Calculated properties

| Formula | Space group | System | Method | Atomic volume [A^3/atom] | lab value |
|---|---|---|---|---|---|
| Cd5S3Te2 | Imm2 | +0.75% biaxial strain in the (010) plane | Stillinger-Weber (force field) | 28 | - |
| TiAgAl₃ | #156 | - | DFT (LDA) | 17 | - |
| ScGa₆As₇ | #160 | - | hybrid DFT (HSE06) | 24 | - |
| KAgHgS₂ | #12 | biaxially strained by -3% in the (010) plane | SevenNet-l3i5 (machine-learned potential) | 27 | - |
| Re₂SnS₆ | #156 | - | r2SCAN+D3(BJ) | 19 | - |
| Sr2SH2 | P-3m1 | - | DFT-PBEsol | 20 | - |
| Sc₂CoGa | #123 | - | MACE-MPA-0 (machine-learned potential) | 17 | - |
| CClN | Pmmn | at 1.5 GPa | HSE06+D3 | 18 | CClN (Pmmn) at ambient pressure: volume = 21.63 Å³/atom (diffraction) |
| Fe₄CoNi₃B₄ | #38 | - | DFT-PBEsol | 9 | - |
| Zr₂TaS₆ | #12 | - | r2SCAN+rVV10 | 22 | - |
| Ge₁₃SiC₂ | #8 | - | DFT (r2SCAN) | 20 | - |
| TiGeSeTe₃ | #36 | - | rev-vdW-DF2 | 27 | - |
| Pb₄SSeTe₂ | #74 | - | DFT (r2SCAN) | 31 | - |
| SrCd₂As₂ | #164 | - | DFT (LDA) | 24 | - |
| Ba₂PbMoO₆ | #87 | - | CHGNet 0.3.0+D3(BJ) (machine-learned potential) | 16 | - |
| Sc₅FeAg₄ | #123 | - | MS1 | 19 | - |
| Pt₅NiZn₄ | #123 | - | DFT-PBEsol | 14 | - |
| Nb2MoAl12 | Cm | -1% uniaxial strain along [010] | PET-OMat-S (machine-learned potential) | 17 | - |
| NbO2 | Fmm2 | - | DFT (LDA) | 12 | NbO2 (I41/a): volume = 11.69 Å³/atom (diffraction) |
| BiTe₂Br₄ | #2 | - | r2SCAN+D3(BJ) | 36 | - |
| Sn₃Si₃C₈ | #160 | - | PET-MAD-S 1.6 (machine-learned potential) | 12 | - |
| Ca6SnSiNF | F-43m | - | r2SCAN+SOC | 22 | - |
| SnGe₂Si₂ | #44 | - | SevenNet-0 (machine-learned potential) | 24 | - |
| VFeGa | I4mm | - | BLYP | 13 | - |